CrHf2N4 (Pnma, No. 62) by r²SCAN → formation energy -1.34 eV/atom
Y4Ga2O9 (P2_1/c, No. 14) by r²SCAN → bulk modulus 135 GPa
WTeSe (P-6m2, No. 187) by r²SCAN+rVV10 → volume 23.0 Å³/atom
PbTi3O7 (C2/c, No. 15), (10-1) surface by r²SCAN → ionization energy 6.97 eV
LiAlS2 (P-4m2, No. 115) by r²SCAN+rVV10 → net magnetic moment 0.00 μB/atom
YThSi2 (P2_1/m, No. 11), (210) surface by r²SCAN → adsorption energy of whole N2 in r2SCAN -1.26 eV
Ti9Ir7N2 (Pm-3m, No. 221) by r²SCAN → volume 13.9 Å³/atom
SbTe (Pm, No. 6) by r²SCAN+rVV10 → shear modulus 14 GPa, Young's modulus 36 GPa
Lu3Si6N11 (P4bm) by r²SCAN → formation energy -1.49 eV/atom
orthorhombic CaGe2O5, (201) surface, a different cut by r²SCAN → surface energy 1.19 J/m2
KZr6Se8 (P-3, No. 147) by r²SCAN → volume 23.6 Å³/atom
β-AgI (P63mc) by r²SCAN → shear modulus 5 GPa, Young's modulus 14 GPa; vs experimental value: shear modulus 4.39 GPa (wurtzite, 298 K, Hill average of measured single-crystal constants, ultrasonic pulse), Young's modulus 12 GPa (β)
Ge9O17 (P2_1, No. 4) by r²SCAN, with faces that a learned potential relaxed and DFT didn't → formation energy of a 5 nm particle, from slabs that a learned potential relaxed and DFT didn't -1.660 eV per atom
Rb2PtSnSe4 (I4/mcm, No. 140) by r²SCAN+rVV10 → net magnetic moment 0.00 μB/atom
B3 BeTe by HSE06 with spin-orbit coupling → calculated band gap 2.35 eV; vs experimental value: band gap 2.7 eV (zincblende)
SmAu4Si2 (Cmmm, No. 65) by r²SCAN → shear modulus 35 GPa, Young's modulus 96 GPa
Ba2ZnS3 (Pnma) by r²SCAN → formation energy -1.96 eV/atom
NdNiAl (P-62m, No. 189) by r²SCAN → formation energy -0.51 eV/atom
Cu5AuGe5BO18 (P1) by r²SCAN+U → shear modulus 27 GPa, Young's modulus 71 GPa
LaAl3C3 (Pnma, No. 62), (011) surface by r²SCAN → ionization energy 3.67 eV
V4S5 (C2/m, No. 12) by r²SCAN → volume 17.5 Å³/atom
Zn2Be3Te5 (C2, No. 5), (10-2) surface by r²SCAN → surface energy 0.38 J/m2
Tl2BaCa6Sn2As2Se7 (P-3m1, No. 164) by r²SCAN+rVV10 → shear modulus 24 GPa, Young's modulus 60 GPa
Be15Al2Si15P32 (P-4, No. 81) by LAK → volume 17.2 Å³/atom